{"formula": "(116)-oriented HgPt₇Ca₂P₃ surface", "sg": "I4̄m2", "xc": "r2SCAN", "surface energy σ [J/m2]": 1.03}
{"formula": "Li6Pt2Sn", "sg": "R-3m", "xc": "r2SCAN", "theoretical density [g/cm^3]": 6.90, "decomposition energy (negative if stable) [meV per atom]": 9, "cohesive energy per atom [eV per atom]": 3.20, "electronic density of states at the Fermi level N(EF) [per eV per atom]": 0.19}
{"formula": "B2 RhSc", "sg": "Pm3̄m", "xc": "r2SCAN", "formation energy from the elements [eV per atom]": -1.08, "experimental value": "formation enthalpy -189 kJ/mol (powder, direct synthesis calorimetry)"}
{"formula": "Sc₃BO₆", "sg": "Pnma", "xc": "r2SCAN", "formation energy from the elements [eV per atom]": -3.54}
{"formula": "CdBeGe₂P₄", "sg": "I4̄", "xc": "derived from HSE06, and from the study of doping limits (r2SCAN, against HSE06's band edges)", "energy difference between the n-type and p-type doping limits [eV]": 1.30}
{"formula": "Zr₃Sc₄O₁₂", "sg": "P1̄", "xc": "r2SCAN+rVV10", "theoretical density [g/cm^3]": 4.84, "decomposition energy (negative if stable) [meV per atom]": 18, "cohesive energy per atom [eV per atom]": 7.47}
{"formula": "Ba4Nb2O9", "sg": "P321", "xc": "HSE06", "theoretical min. direct gap [eV]": 5.33, "theoretical SOC-corrected band gap [eV]": 5.25, "theoretical density [g/cm^3]": 5.66, "decomposition energy (negative if stable) [meV per atom]": -43}
{"formula": "Ga₃RuLa", "sg": "I4mm", "xc": "r2SCAN+rVV10", "cell volume per atom [Å³/atom]": 19.5}
{"formula": "(001)-oriented Ga₃ZnZr₄ surface", "sg": "Pmm2", "xc": "r2SCAN", "surface energy σ [J/m2]": 1.49}
{"formula": "BeFeNb", "sg": "Imma", "xc": "PBEsol", "formation energy from the elements [eV per atom]": -0.21}
{"formula": "(112̄0)-oriented WNb₂Ba₄O₁₂ surface", "sg": "R3m", "xc": "r2SCAN+rVV10", "remark": "a learned potential puts a cut that couldn't be used 0.38 J/m² lower", "EA (semi-local DFT) [eV]": 3.47, "ionization potential (semilocal DFT) [eV]": 6.68}
{"formula": "Zr₂MnN₃", "sg": "C2/m", "xc": "r2SCAN", "maximum on-site magnetic moment [μ_B]": 4.05, "μ0M [T]": 0.00, "magnitude of the spin polarization at the Fermi level [%]": 0.00, "E(lowest non-FM order) − E(FM) [meV per magnetic atom]": -18}
{"formula": "Sc2Si3O9", "sg": "P63/mcm", "xc": "a learned potential, harmonic, on a structure that the potential relaxed and DFT didn't", "lowest zone-center optical phonon frequency (MLIP, imaginary shown as negative) [1/cm]": 88, "highest zone-centre mode wavenumber from an ML force field neglecting LO/TO splitting [1/cm]": 1139, "minimum phonon frequency over cell-doubling q-points with a machine-learned interatomic potential (negative values denote imaginary frequencies) [1/cm]": 72, "frequency of the most unstable phonon mode with a machine-learned interatomic potential (negative, or 0 if all modes are stable) [1/cm]": 0, "upper limit of the phonon spectrum predicted by an ML potential [1/cm]": 1212, "MLIP-predicted mean phonon wavenumber [1/cm]": 507}
{"formula": "Ga₃Co₄Ti", "sg": "I4/mmm", "xc": "r2SCAN", "compression modulus [GPa]": 178}
{"formula": "IrPdO₄", "sg": "P2/m", "xc": "r2SCAN", "cell volume per atom [Å³/atom]": 10.7}
{"formula": "Zn₄CdO₅", "sg": "Cmc2₁", "xc": "r2SCAN", "theoretical energy band gap [eV]": 0.88}
{"formula": "(213̄4)-oriented YGd₃O₆ surface", "sg": "R3̄", "xc": "r2SCAN+rVV10", "ionization energy [eV]": 4.55}
{"formula": "Zn16Si16Sb31O", "sg": "C2", "case": "(100) surface", "xc": "r2SCAN", "surface energy σ [J/m2]": 0.59}
{"formula": "Mn₈MgSi₁₀O₃₀", "sg": "P1", "xc": "r2SCAN+U", "cell volume per atom [Å³/atom]": 11.6}
{"formula": "MgZrB₂O₆", "sg": "R3̄", "xc": "HSE06", "theoretical energy band gap [eV]": 6.06}
{"formula": "VPbTeO₆", "sg": "P3̄1c", "xc": "r2SCAN", "compression modulus [GPa]": 105}
{"formula": "(101̄)-oriented Zr₂S₃ surface", "sg": "C2/m", "xc": "the study of adsorption in HSE06 (starting from r2SCAN's structures)", "DFT-HSE06 adsorption energy of atomic hydrogen [eV]": 0.44}
{"formula": "CuSbTe", "sg": "C2/m", "xc": "r2SCAN+rVV10", "cell volume per atom [Å³/atom]": 28.0}
{"formula": "(100)-oriented Cr3Si-type SnMo₃ surface", "xc": "PBEsol", "surface energy σ [J/m2]": 2.23}
{"formula": "Al₃PdHf₂", "sg": "P6₃/mmc", "xc": "r2SCAN", "square root of the Fermi-surface average of v_F² [10⁵ m/s]": 3.69, "plasma frequency ωp along a [eV]": 2.98, "unscreened plasma frequency along b [eV]": 2.98, "unscreened plasma frequency along c [eV]": 4.43}
{"formula": "Sc5O2", "sg": "C2/c", "xc": "LDA", "total magnetic moment per atom [μB/atom]": 0.00}
{"formula": "(001)-oriented Zn₆AgRh₅ surface", "sg": "Immm", "xc": "r2SCAN", "surface energy σ [J/m2]": 1.73}
{"formula": "SnIn₂ZnP₄", "sg": "I4̄2m", "xc": "the study of doping limits (r2SCAN, against HSE06's band edges)", "n-type pinning energy below the CBM [eV]": 0.18, "p-type pinning energy relative to the VBM [eV]": 0.38, "doping limit (lesser of n-type and p-type) [eV]": 0.18}
{"formula": "Mn2Co21B6", "sg": "Fm-3m", "case": "(100) surface", "xc": "r2SCAN", "WF [eV]": 4.26}
{"formula": "SnHgCu₂Te₄", "sg": "I4̄", "xc": "r2SCAN+rVV10", "mean surface energy of the equilibrium morphology [J/m2]": 0.46, "Wulff area ratio A_{hkl}/A_total for the dominant form [%]": 31, "degree of flatness of the equilibrium particle shape": 1, "elongation of the equilibrium morphology": 1.02, "Wadell sphericity of the Wulff polyhedron": 0.97, "formation energy at a particle size of 5 nm [eV per atom]": -0.055}
{"formula": "InFe₃Ge₂", "sg": "P6/mmm", "xc": "r2SCAN", "total magnetic moment per atom [μB/atom]": 0.00}
{"formula": "Pd₈Si₂P", "sg": "C2/m", "xc": "r2SCAN", "compression modulus [GPa]": 179}